## GaIn3Sb4 [Amm2], neutral vacancy on the gallium sublattice, 32-atom supercell, referenced to the pure elements
PET-OMAD-S+D3(BJ) (machine-learned potential) results
E_form: 1.88 eV

## InGaSSe [R3m]
PBE+D3(BJ) results
electron effective mass: 0.13 mₑ

## chalcopyrite ZnSnP2 (110) surface, 7.9 Å thick
PBE+D3(BJ) results
ionisation energy: 5.12 eV
observed: ZnSnP2 (I-42d): ionisation energy 5.2 eV

## PtNiGe2 (010) surface [Pmn2_1], 11.2 Å thick
DFT (r2SCAN) results
specific surface energy: 1.69 J/m²

## Sc2Ni2In [P4/mbm], neutral scandium on the indium site, 30-atom supercell, referenced to the pure elements
MS2 results
remark: doubtful: it includes the strain energy of another functional's geometry
E_form: 0.75 eV

## MgCd2S3 [Cm]
PET-MAD-S 1.6 (machine-learned potential) results
atomic volume: 24.4 Å3/atom

## GeSi2N4 (010) surface [P2_1/m], 4.4 Å thick
HSE06@PBE results
conduction band minimum below the vacuum level: 4.86 eV

## Nb2WVO8 [Cmm2]
HSE03 results
remark: not the ground state
calculated Eg: 0.00 eV

## SnGeTe2 (010) surface [Cm], 4.3 Å thick
DFT (PBEsol) results
ionisation energy: 4.42 eV

## Ni2InSb [Pmn2_1]
PET-OMat-S (machine-learned potential) results
remark: doubtful: it relaxed to a cell whose proportions differ from the given one's by over 8%
formation energy per atom: -0.14 eV/atom

## Mg3CdO4 [C2/m]
MACE-MPA-0 (machine-learned potential) results
atomic volume: 10.6 Å3/atom

## PbCdSSe (11-20) surface [R3m], 6.3 Å thick
DFT (r2SCAN) results
ionisation energy: 5.60 eV

## PbSn2SSe2 [P3m1]
HSE03 results
calculated energy gap between occupied and unoccupied states: 0.099 eV

## InAuNiSn (11-20) surface [P3m1], 6.3 Å thick
MACE-MPA-0 (machine-learned potential) results
specific surface energy: 0.77 J/m²

## YTiCdSi2 [P3m1]
DFT (PBE) results
remark: doubtful: it includes the strain energy of another functional's geometry
ΔE_mix vs. P-3m1 YTi2Si2 and P-3m1 YCd2Si2: -21.34 meV/atom

## Cd2AsPSe6, ultrathin sheet
WC results
remark: doubtful
ionisation energy: 5.80 eV

## WMo [Imma]
DFT (PBE) results
density of states N(E) averaged over approximately EF ± 0.4 eV: 0.563 states/eV per atom

## Sn2S3Se [P2_1/m], ultrathin sheet, 2 monolayers
r²SCAN+D3(BJ) results
ionisation energy: 6.51 eV

## Ni2B [I4/mcm], neutral H interstitial, 24-atom cell
DFT (PBEsol) results
density of states N(E) averaged over approximately EF ± 0.4 eV: 0.571 states/eV per atom

## SnGe [P-6m2]
DFT-LDA results
density of states N(E) averaged over approximately EF ± 0.2 eV: 0.031 states/eV per atom

## MgCd5O6 [P3m1]
DFT (r2SCAN) results
hole effective mass (harmonic mean over directions): 0.384 mₑ

## Zn4Se3O [P-43m]
DFT (PBEsol) results
ρ: 5.524 g/cm3
average nearest-neighbour interatomic distance: 2.194 Å
unit-cell edge length a: 5.367 Å
mean separation ⟨d⟩ between selenium and its 4 closest neighbors: 2.428 Å
mean separation ⟨d⟩ between oxygen and its 4 closest neighbors: 2.053 Å

## La2WO6 [R-3], (11-20) surface, 6.4 Å film
MACE-MPA-0 (machine-learned potential) results
specific surface energy: 0.78 J/m²

## demicheleite-(Cl) (BiSCl) [Pnma], neutral interstitial hydrogen atom, simulation box of 24 atoms
PBE+D3(BJ) results
max. displacement of host atoms: 0.484 Å

## Al4N3F3 (100) surface [C2], 4.1 Å thick
DFT (PBEsol) results
conduction band minimum below the vacuum level: 3.98 eV

## TlLiIBr [R3m]
DFT (PBEsol) results
atomic volume: 29.7 Å3/atom

## TiTaSi2 (100) surface [Immm], 5.4 Å thick
DFT (PBE) results
work function Φ: 4.15 eV

## ZrO2 [Pca21], (100) surface, 5.3 Å film
rSCAN results
remark: doubtful: it includes the strain energy of another functional's geometry
specific surface energy: 1.34 J/m²
observed: ZrO2 (monoclinic, P21/c): mean surface energy 2.9 J/m² (surface enthalpy, hydrated surface, averaged over facets, calorimetry on nanoparticles)

## W2Mo2GeSi7 [Pm], neutral germanium on the molybdenum site (site 2 of 2), simulation box of 24 atoms
DFT (PBEsol) results
density of states N(E) averaged over approximately EF ± 0.4 eV: 0.302 states/eV per atom

## rock-salt NaF, neutral native fluorine interstitial, simulation box of 32 atoms
DFT (PBEsol) results
highest spin magnetic moment among all atomic sites: 0.437 μ_B

## TiNbCN [R3m]
DFT (PBEsol) results
density of states N(E) averaged over approximately EF ± 0.2 eV: 0.334 states/eV per atom
average Fermi velocity: 6.523 10⁵ m/s

## Mg2Sn3O8 (100) surface [C2/m], 9.9 Å thick
DFT (PBEsol) results
ionisation energy: 6.52 eV